Calculated properties

TaNiAl2 (I-4m2), (100) surface, 3.7 Å film / EAM (force field) / specific surface energy 1.28 J m⁻²
tungstenite (tungsten disulfide) (P63/mmc, hexagonal), two-dimensional crystal, 3 ML / DFT (LDA) / E_vac − E_CBM 4.24 eV; vs expt.: WS2 (R3m): electron affinity = 3.62 eV (film, 1 layer, inverse photoemission with UPS)
CsSbS2 (P21/c, monoclinic), chlorine-on-sulfur substitution (6-fold site), x_Cl = 6.25% / HSE06@PBE (remark: doubtful) / calculated largest eigenvalue gap in the neighborhood of the Fermi level 1.328 eV
(10-10)-oriented NaBaP surface (P-62m, hexagonal), d_slab = 6.8 Å / HSE06@PBE / calculated min. direct gap 1.114 eV
In2GaAl3P3As3 (Cm) / PBEsol+D3(BJ) (remark: doubtful: it includes the strain energy of another functional's geometry) / mixing energy relative to GaAlPAs and InAlPAs in the R3m structure -2.602 meV/atom
(11-20)-oriented InGaAsSb surface (P3m1, trigonal), d_slab = 6.4 Å / AM05 / ionization potential (IP) 4.76 eV
Pb4SnSeTeS3 (Imm2, orthorhombic) / DFT-PBE (remark: doubtful: the gap is so narrow that the bands may be inverted) / electron band mass 0.15 m_0
HfTi2N3 (I4/mmm) / DFT-PBE / N(E) within ~0.2 eV of EF 0.373 states/eV per atom
NiAs-type AuSn / DFT (LDA) / N(E) within ~0.2 eV of EF 0.314 states/eV per atom / average electron speed at the Fermi level 11.46 10⁵ m/s
(11-20)-oriented Al3InAsSb3 surface (R3m, rhombohedral), d_slab = 8.7 Å / DFT (r2SCAN) / E_vac − E_CBM 4.06 eV
Ga4Al2N3P3 (Cm, monoclinic) / DFT-PBEsol / length of lattice vector a 12.97 Å / b 3.507 Å / lattice parameter c 8.322 Å / lattice angle β of the conventional cell 105.7 deg
RbNa3F4 (Pm-3m) / AM05 (remark: doubtful: the cell and its end members may not have kept one structure) / mixing energy relative to NaF and RbF in the Fm-3m structure 125.0 meV/atom
(010)-oriented HfZr2Ni3Al3 surface (Amm2, orthorhombic), d_slab = 11.9 Å / PET-OMat-S (machine-learned potential) / specific surface energy 1.96 J m⁻²
(100)-oriented Pd2GeSi surface (Pmn21, orthorhombic), d_slab = 5.2 Å / DFT-PBE / specific surface energy 1.10 J m⁻²
AlB2-type HfB2 (P6/mmm), (11-20) surface, 6.3 Å film / DFT (r2SCAN) / N(E) within ~0.2 eV of EF 0.341 states/eV per atom
GeSi2N4 (Pm, monoclinic), neutral germanium vacancy (site 1 of 2), periodic cell with 28 atoms / DFT-PBEsol / largest single-site spin moment (m_max) 0.314 Bohr magnetons